DFT results

ordered In0.875Ga0.125P (space group Fmm2, No. 42), neutral phosphorus on the indium site (site 2 of 3), supercell size: 32 atoms by DD-r²SCANH → calculated widest band gap in the vicinity of the Fermi level 0.537 eV, calculated energy separation between the highest filled and lowest empty states 0.454 eV
HPbOI, 2D slab by DFT-HSE06 → calculated widest band gap in the vicinity of the Fermi level 3.492 eV, calculated energy separation between the highest filled and lowest empty states 3.492 eV
ordered CdSe0.25Te0.75 (space group Pc, No. 7) by DD-r²SCANH → calculated widest band gap in the vicinity of the Fermi level 1.745 eV, calculated energy separation between the highest filled and lowest empty states 1.745 eV
hexagonal YGaO3 (space group P63cm, No. 185), substitutional iron on the gallium site, 1 out of 6 by GW (G0W0@r²SCAN) (remark: doubtful) → calculated widest band gap in the vicinity of the Fermi level 3.649 eV
MgGaSnN3 (space group Cc), neutral Sn vacancy, 36-atom cell by r²SCANh (remark: doubtful) → calculated widest band gap in the vicinity of the Fermi level 0.965 eV
SrThBr6, S substituting for Br (next to 2 Th) in a sheet, 1 in 24 by DFT-HSE06 → calculated widest band gap in the vicinity of the Fermi level 2.039 eV, calculated energy separation between the highest filled and lowest empty states 1.624 eV, total spin moment m_s of the cell 1 μ_B, highest spin magnetic moment among all atomic sites 0.717 μ_B
double perovskite Sr2AlTaO6 (space group Fm-3m), In substituting for Ta, 1 in 4 by DFT-r2SCAN → calculated widest band gap in the vicinity of the Fermi level 3.962 eV, calculated energy separation between the highest filled and lowest empty states 0.000 eV
LaCu2BiO2Te2 (space group P4mm, No. 99), neutral missing tellurium atom (site 2 of 2), supercell size: 32 atoms by DFT-HSE06 → calculated widest band gap in the vicinity of the Fermi level 0.569 eV, calculated energy separation between the highest filled and lowest empty states 0.569 eV
Cd7Se2Te5 (space group R3m, No. 160), neutral missing cadmium atom (site 2 of 7), supercell size: 42 atoms by r²SCAN+D3(BJ)-ATM → calculated widest band gap in the vicinity of the Fermi level 0.531 eV, calculated energy separation between the highest filled and lowest empty states 0.000 eV; vs lab value: Cd7Se2Te5 (alloy, F-43m): band gap = 1.39 eV (film, 295 K, band-edge)
ordered Mg0.25Cd0.125Zn0.625O (space group P3m1, No. 156) by GW (G0W0@PBE) → calculated widest band gap in the vicinity of the Fermi level 1.385 eV, calculated energy separation between the highest filled and lowest empty states 1.385 eV
MgZrTiO5 (space group Cm, No. 8), neutral missing zirconium atom (site 2 of 2), supercell size: 48 atoms by DFT-HSE06 (remark: doubtful: a hybrid seldom loses a moment, so this one has probably kept a false state from its start) → calculated widest band gap in the vicinity of the Fermi level 2.579 eV, calculated energy separation between the highest filled and lowest empty states 2.579 eV, total spin moment m_s of the cell 0.000 μ_B, highest spin magnetic moment among all atomic sites 0.769 μ_B
Li2AgTlCl6 (space group R3, No. 146), substitutional tin on the thallium site, 1 out of 4 by r²SCAN+D3(BJ)-ATM → calculated widest band gap in the vicinity of the Fermi level 2.733 eV, calculated energy separation between the highest filled and lowest empty states 0.000 eV
ordered In0.375Ga0.625P0.625As0.375 (space group Pmm2, No. 25) by DFT-HSE06 → calculated widest band gap in the vicinity of the Fermi level 1.359 eV, calculated energy separation between the highest filled and lowest empty states 1.359 eV
NaYCoWO6 (space group P21, No. 4) by DFT (LDA) (remark: doubtful) → calculated widest band gap in the vicinity of the Fermi level 0.526 eV
ScGa3Al3N7 (space group Cm, No. 8) by PBEsol0 → calculated widest band gap in the vicinity of the Fermi level 4.816 eV, calculated energy separation between the highest filled and lowest empty states 4.816 eV
Rb4HCl2Br (space group P2/m), neutral Cl vacancy (site 1 of 2), 32-atom cell by DFT-PBEsol → calculated widest band gap in the vicinity of the Fermi level 2.053 eV, calculated energy separation between the highest filled and lowest empty states 0.598 eV